PET-OMat-S (machine-learned potential) gives CdLaAuGa (F-43m, #216) (remark: without LO-TO splitting) a highest phonon wavenumber at q = 0 (without LO–TO splitting) of 134 1/cm.
LDA gives CuAu-ordered GaAlN2 a mean atomic volume of 11 Å^3/atom.
DD-r2SCANH predicts that In2Si2O7 (P21/c) has a computed Eg^dir of 6.461 eV.
r²SCAN gives Cu2SnGaP4 (I-4, #82) a resistivity ρ at 300 K of 30 μΩ·cm.
rVV10 gives V3S2 (I4/mmm, #139) (6 GPa) a mean atomic volume of 14 Å^3/atom.
LDA gives FrRbK2OI2 (I4mm) (remark: doubtful: it includes the strain energy of another functional's geometry) a formation energy of -1.6 eV atom⁻¹.
HSE predicts that CaF2 (Fm-3m, #225) (sheared by +3.38% between the [110] and [001] axes) has a computed Eg^dir of 9.561 eV, an energy relative to the unstrained structure of 1.642 meV atom⁻¹ and a shear stress τ of 1.099 GPa. In the lab, unstrained CaF2 (Fm-3m) shows a smallest direct gap of 12.1 eV (far-UV reflectance).
HSE predicts that FeB (Cmcm, #63) ((001) biaxial strain, ε = +2.4%) (remark: doubtful: the cells may be in different spin or electronic states, so their differences needn't come from the stated change) has an electronic DOS in a window of about ±0.2 eV centered on the Fermi energy of 0.206 states/eV per atom, a spin polarization near the Fermi level of -24.45 %, a maximum local spin moment of 3.051 μB, an energy relative to the unstrained structure of -0.052 meV atom⁻¹ and an average in-plane normal stress (+ tensile, − compressive) of 6.039 GPa. As measured, unstrained FeB (Pnma) has an ordered moment of 1.1 μB (for Fe, 4 K, magnetisation).
LDA gives SbGaO2S (P4mm, #99) an elastic tensor component C13 of 65.41 GPa, an elastic tensor component C33 of 144.1 GPa, an elastic tensor component C44 of 10.83 GPa and a Poisson's ratio from the Hill-averaged bulk and shear moduli of 0.366.
MGGAC gives SrZnO2 (Cmcm, #63) a computed band-gap energy of 3.0 eV. As measured, SrZnO2 (Pnma) has a band gap of 3.95 eV (nanostructure, optical absorption edge).
GGA-PBEsol gives Ti4Nb3MoN4 (I4mm) an electronic DOS in a window of about ±0.4 eV centered on the Fermi energy of 0.584 states/eV per atom, a Hill shear modulus of 81.45 GPa, a Hill Young's modulus EH of 218.6 GPa, a max. Γ phonon freq. (computed cell) of 666.2 1/cm, a Poisson's ratio from the Hill-averaged bulk and shear moduli of 0.342 and an isotropic aggregate VP of 6.947 km s⁻¹.
r²SCAN gives BaCuInSi2 (I-4m2) (remark: without LO-TO splitting) a highest phonon wavenumber at q = 0 (without LO–TO splitting) of 375 1/cm.
GGA-PBEsol predicts that Bi4S3O4 (Amm2, #38) has a conduction-band effective mass of 0.42 m_e.
r2SCAN+D3(BJ)-ATM predicts that Ca8CdPd3 (P422, #89) has an electronic DOS in a window of about ±0.4 eV centered on the Fermi energy of 0.660 states/eV per atom.
Stillinger-Weber (force field) predicts that HgZnS2 (Pna21) (+2% biaxial strain in the (001) plane) (remark: without LO-TO splitting) has a highest phonon wavenumber at q = 0 (without LO–TO splitting) of 436 1/cm.
MACE-MPA-0 (machine-learned potential) gives NaLi3Se2 (P-4m2, #115) (remark: without LO-TO splitting) a highest phonon wavenumber at q = 0 (without LO–TO splitting) of 359 1/cm.